Computed values

Ti3InO (Pm-3m) was studied in r2SCAN meta-GGA, where its D_calc equals 6.14 g cm⁻³, its energy above the convex hull of competing phases equals 52 meV atom⁻¹, its cohesive energy (E_coh) equals 5.10 eV atom⁻¹ and its electronic density of states at the Fermi level N(E_F) equals 0.64 per eV per atom.

Zn15PtO12S4 (Cm) was studied in r2SCAN meta-GGA, where its volume per atom equals 14 Å³/atom.

ErBi15Nb16O64 (P1, No. 1) was studied in r2SCAN meta-GGA (remark: 4f levels left out), where its calculated band gap E_g equals 3.0 eV.

Within RPBE, Tb3GeSe2 (Immm, No. 71) is found to have a N adsorption energy (RPBE) of 0.07 eV.

Within r2SCAN meta-GGA, interstitial Cl in Fe2Pd (Fd-3m) is found to have a binding energy (BE) of one additional Cl atom of -3.25 eV, a volume change on inserting one Cl atom of 24.2 Å3 and a net cell magnetic moment change ΔM for one added Cl atom of 0.67 Bohr magnetons.

Within r2SCAN meta-GGA, a V5Ge3B(11-20) slab (P6_3/mcm, No. 193) is found to have a vacuum work function of 4.7 eV.

Within r2SCAN+rVV10, Pr2C2S (C2/m) (remark: 4f moments left out) is found to have a net magnetization of 0.0 μB/atom.

MgZnS2 (I-42d) was studied in HSE06 hybrid DFT, where its calculated minimum direct band gap equals 3.95 eV.

Cs3AuGe4 (Pmmn) was studied in r2SCAN+rVV10, where its crystal elongation from the Wulff construction equals 1.588, its flatness of the equilibrium crystal habit equals 1.01, its relative area of the most exposed facet family in the Wulff construction equals 40 %, its mean specific surface energy of the Wulff polyhedron equals 0.36 J/m2, its formation energy of a 5 nm nanoparticle equals -0.236 eV atom⁻¹ and its sphericity of the Wulff shape equals 0.91.

Ra3SiO5 (I4/mcm, No. 140) was studied in r2SCAN meta-GGA, where its self-trapped hole level depth equals 1.25 eV, its self-trapping energy for holes equals 0.49 eV and its depth of the self-trapped hole level on O equals 1.25 eV.

chalcopyrite ZnGeP2 was studied in r2SCANh, where its volume per atom equals 20 Å³/atom. Measurements on it find a volume of 20.05 Å³/atom (diffraction).

a WRu2Zn(331) slab (Fm-3m, No. 225) was studied in r2SCAN meta-GGA, where its vacuum work function equals 4.6 eV.

Within r2SCAN meta-GGA, a Cu9SbAs2S12(106) slab (I-42m, No. 121) is found to have a specific surface energy of 0.3 J/m2.

CdAl4As4Se (R3m, No. 160) was studied in r2SCAN meta-GGA, where its E_form equals -0.6 eV atom⁻¹.

ZrNbO4F (P222_1, No. 17) was studied in r2SCAN meta-GGA, where its D_calc equals 4.75 g cm⁻³, its energy above the convex hull of competing phases equals 37 meV atom⁻¹ and its cohesive energy (E_coh) equals 6.80 eV atom⁻¹.

M-fergusonite TmNbO4 was studied in the study of doping limits (r2SCAN, against HSE06's band edges), where its n-type pinning energy below the CBM equals 0.51 eV and its p-type doping limit relative to the valence band maximum equals 1.32 eV.

Within r2SCAN+rVV10, defect chalcopyrite HgGa2Te4 (I-4, No. 82) is found to have a G of 19 GPa and an E-modulus of 47 GPa.

Within HSE06 hybrid DFT, NiGeTeO6 (P-31c, No. 163) is found to have an E_form of -1.3 eV atom⁻¹.

The (110) surface of AlSiCN (Pmn21) (slab: large) was studied in the study of adsorption in HSE06 (starting from r2SCAN's structures), where its hydrogen adsorption energy calculated with the HSE06 hybrid functional equals -1.04 eV.

Within r2SCAN meta-GGA, chalcopyrite CuGaSe2 is found to have a D_calc of 5.53 g cm⁻³, an energy above the convex hull of competing phases of -42 meV atom⁻¹ and a cohesive energy (E_coh) of 3.52 eV atom⁻¹. Experimentally, it has a density of 5.57 g/cm³ (chalcopyrite, 298 K) and a cohesive energy of 3.456 eV per atom (heat of atomization).

a Ca2Rh3Si(10-11) slab (R-3m, No. 166) was studied in r2SCAN meta-GGA (remark: on (10−11), next to Ca and Rh), where its r2SCAN E_act for surface dissociation of N2 (gas-phase initial state) equals 1.13 eV, its dissociation barrier of adsorbed N2 (r2SCAN) equals 2.41 eV, its energy of the N2 dissociation transition state with the r2SCAN functional equals 1.130 eV and its final-state energy for N2 dissociation onto adjacent sites (r2SCAN) equals 0.68 eV.

Within r2SCANh, Ga2SiTe (I-42d) is found to have a calculated minimum direct band gap of 1.66 eV, a calculated electronic band gap E_g with SOC included of 1.37 eV, a D_calc of 4.77 g cm⁻³ and an energy above the convex hull of competing phases of 22 meV atom⁻¹.

AgCuZnSnTe4 (I-4, No. 82) was studied in r2SCAN meta-GGA, where its bulk modulus B_0 equals 47 GPa.

CePd3As2 (C2/m, No. 12) was studied in r2SCAN meta-GGA, where its volume per atom equals 18 Å³/atom. Measurements on it find a volume of 18.14 Å³/atom (diffraction).